Calculated properties

ordered Sc0.5In0.5N(11-20) [R-3m], 8.1 Å film by DFT (PBE) (remark: doubtful: the gap is so narrow that the bands may be crossed or inverted) → theoretical band gap 0.06 eV
ordered Ge0.5Sn0.5O [Cm] by HSE06@PBE → theoretical band gap 1.17 eV
SrBiS2F [P4/nmm] by HSE06@PBE (remark: doubtful: the k-points may have missed a band edge, or a crossing of bands) → theoretical band gap 1.25 eV [measured: optical gap 1.07 eV (at an unstated temperature, by optical absorption, on a powder)]
Ga4TeSeS2 [Pm] by GW (G₀W₀@PBE) → theoretical band gap 1.77 eV
Hf2P2S [P-3m1] by HSE06@PBE → theoretical band gap 0.58 eV
copper, (110)-cut slab, about 11 Å thick, with Sb for the outermost Cu by PBE+D3(BJ) → theoretical band gap 0.00 eV
2H-tin disulfide [P-3m1], 2D sheet, 1 layer by HSE06@PBE → theoretical band gap 2.37 eV [measured: SnS2 (P-3m1): band gap 2.27 eV (monolayer)]
GaAlPN [I212121] by optB88-vdW → theoretical band gap 1.76 eV